tetragonal K2 O6 Ta1 V1 in P4/mmm was studied in LDA (remark: doubtful: the gap is so narrow that the bands may be crossed or inverted), where its calculated Eg^dir equals 0.611 eV.
hexagonal boron nitride was studied in rev-vdW-DF2, where its calculated Eg^dir equals 3.517 eV. In experiments on BN (hexagonal (layered), P63/mmc), the smallest direct gap is 6.42 eV (film, 300 K, photocurrent excitation spectroscopy).
In8SeSTe6 in Cmm2 was studied in SCAN, where its calculated Eg^dir equals 0.280 eV.
Within HSE06@PBE, BaCl2 in P-62m (-0.5% uniaxial strain along [11-20]) is found to have a calculated Eg^dir of 5.836 eV.